r2SCAN-L predicts that Sc2Ni5RhB4 (Cmmm) (remark: doubtful: the cell and its end members may not have kept one structure) has a mixing energy relative to ScRh3B2 and ScNi3B2 in the P6/mmm structure of -2.238 meV/atom.
HSE06 gives K2ZnSe2 (Ibam) (on the lattice of K2ZnTe2) (remark: without LO-TO splitting) a maximum zone-center phonon frequency (no LO-TO splitting) of 193 1/cm.
PBEsol gives KMg4PAs2 (P4/mmm) (remark: doubtful) a CBM effective mass of 0.39 m0.
HSE06 gives NaEuS2 (R-3m, No. 166) (remark: doubtful) a calculated E_gap of 1.09 eV.
r2SCAN predicts that In4Al2As3Bi3 (P3m1, No. 156) (in the unit cell of In4Al2As3Sb3) has a mean NN distance of 2.650 Å and a ⟨d⟩ from the Bi site to its 4 NNs of 2.780 Å.
PBEsol predicts that Zn2InPN4 (I-4) (remark: without LO-TO splitting) has a maximum zone-center phonon frequency (no LO-TO splitting) of 851 1/cm.
r2SCANh gives RbAuSe (Cmcm, No. 63) (in the unit cell of CsAuSe) a calculated E_gap of 2.64 eV.
PBEsol gives ZnSe (P63/mmc) a V/N of 18.5 Å3/atom. Experimentally, ZnSe (F-43m) has a volume of 22.76 Å³/atom (diffraction).